Simulation summary

We ran PET-MAD-S 1.6 (machine-learned potential) on Ti2AlN (P63/mmc) (-1% biaxial strain in the (0001) plane) and found that its energy relative to the unstrained cell is 2.192 meV/atom and its mean in-plane stress, positive in tension is -2.647 GPa. When Lu (P63/mmc) (at 1 GPa) is calculated with PET-OMAD-S (machine-learned potential), the shear modulus (Hill average) is 27.91 GPa, the Young's modulus (Hill average) is 70.84 GPa, the elastic constant C11 is 93.29 GPa, the elastic constant C12 is 35.07 GPa, the elastic constant C13 is 25.10 GPa and the elastic constant C33 is 103.4 GPa. When Lu (P63/mmc) at ambient pressure is measured, the shear modulus is 27.2 GPa (single crystal, Hill average of measured single-crystal constants) and the C33 is 80.86 GPa (single crystal, ultrasonic). When Lu (hcp, P63/mmc) at ambient pressure is measured, the Young's modulus is 68.6 GPa (300 K), the C11 is 88.06 GPa (single crystal, 198 K), the C12 is 32 GPa (single crystal, 300 K, adiabatic) and the C13 is 28.3 GPa (single crystal, 77.2 K). We ran DFT-PBEsol on ferroselite (FeSe2) (-1.2% biaxial strain in the (100) plane) (remark: without LO-TO splitting) and found that its highest zone-center phonon is 335 cm-1. When half-Heusler ScNiSb (F-43m) is calculated with DFT-PBEsol (remark: without LO-TO splitting), the highest zone-center phonon is 247 cm-1.